* wurtzite ZnTe, -1% [11-20] uniaxial strain: HSE atomic volume 29 Å³ per atom [measured: unstrained ZnTe (P63mc): volume = 27.59 Å³/atom (diffraction)]
* BiSe₂ in No. 12, +1.5% biaxial strain parallel to (001): r2SCAN+D3(BJ) maximum first-shell bond length around selenium 2.975 angstrom, out-of-plane strain normal to (001) -1.076 %
* Mg2Al2S2Se3 in P-3m1: PBEsol+D3 average electron effective mass 0.20 m₀
* Co₂TaN₃ in No. 12: r²SCAN density of states within about 0.4 eV of the Fermi energy 0.590 states/eV per atom
* TaMnCoAl in No. 216: GGA-PBEsol VRH shear modulus G 131.3 GPa, isotropic Young's modulus in the Voigt–Reuss–Hill (VRH) scheme 330.6 GPa, stiffness matrix element C11 405.5 GPa, stiffness matrix element C12 140.4 GPa, stiffness matrix element C44 130.5 GPa, VRH Poisson's ratio 0.259
* Ta5VCo10 in Immm, -1.5% biaxial strain in the (001) plane: r²SCAN (remark: doubtful: it relaxed to a cell whose proportions differ from the given one's by over 8%) density of states within about 0.4 eV of the Fermi energy 0.565 states/eV per atom, electron spin polarization in an energy window around E_F 36.93 %, maximum spin magnetic moment on a single atom 1.572 μB, E(ε) − E(0) 6.866 meV atom⁻¹, mean in-plane normal stress in the tension-positive convention -5.819 GPa
* ordered AlP₀.₅Sb₀.₅ in No. 122, uniaxial ε_[100] = -2.4%, ε_⊥ = 0: GGA-PBEsol average electron effective mass 0.33 m₀
* anti-rutile Ti₂N, -4.5% [001] uniaxial strain: r²SCAN density of states within about 0.2 eV of the Fermi energy 0.443 states/eV per atom, E(ε) − E(0) 36.37 meV atom⁻¹, uniaxial stress (tension positive) -21.65 GPa
* SnBr₃ in No. 148: PET-OMAD-S+D3(BJ) (machine-learned potential) atomic volume 35 Å³ per atom
* Hf4CoNi3Si4 in Pm: r²SCAN density of states within about 0.4 eV of the Fermi energy 0.512 states/eV per atom
* NbS₂ in No. 166: PBEsol+DMFT maximum dynamically screened moment of a d shell in the paramagnetic state 0.172 μB, max. instantaneous d moment 1.675 μB, quasiparticle mass renormalization 1.115
* Hf₃CdC₂ in No. 194, +1.6% biaxial strain parallel to (11-20): r²SCAN out-of-plane strain normal to (11-20) -0.719 %
* Ta3NbAl12 in Im-3m: OFR2 calculated band gap E_g 0.0 eV
* B2 RhAl in Pm-3m, +0.75% biaxial strain in the (001) plane: LAK atomic volume 14 Å³ per atom
* Cu2ZnGeTe4 in I-42m, +0.5% biaxial strain in the (110) plane: r²SCAN atomic volume 27 Å³ per atom
* Cu₄Zn₂SiGeO₄Te₄ in No. 38: r²SCAN density of states within about 0.4 eV of the Fermi energy 0.215 states/eV per atom
* KCu₃S₂ in No. 166: GGA-PBEsol density of states within about 0.2 eV of the Fermi energy 0.132 states/eV per atom
* CrTlF6 in R-3, on the lattice of MoTlF6: r²SCAN calculated band gap E_g 0.9 eV
* Sc₄SnPTe₂ in No. 10: HSE density of states within about 0.2 eV of the Fermi energy 0.322 states/eV per atom
* ScHf2As in Cmcm: MACE-MPA-0 (machine-learned potential) lowest zone-centre optic mode frequency (negative when imaginary) 59.96 cm-1
* InGaBi2 in C2/m: PET-MAD-S 1.6 (machine-learned potential) (remark: without LO-TO splitting) highest Γ-point phonon frequency 163 cm-1
* TaNbPt₃ in No. 99: PET-OMat-S (machine-learned potential) lowest zone-centre optic mode frequency (negative when imaginary) 50.24 cm-1
* C₈H₈I₄ in No. 14, uniaxial ε_[010] = +3%, ε_⊥ = 0: rVV10 average electron effective mass 1.90 m₀
* Tl₂GeBr₃Cl₂I in No. 8: MVS calculated minimum vertical band gap 1.498 eV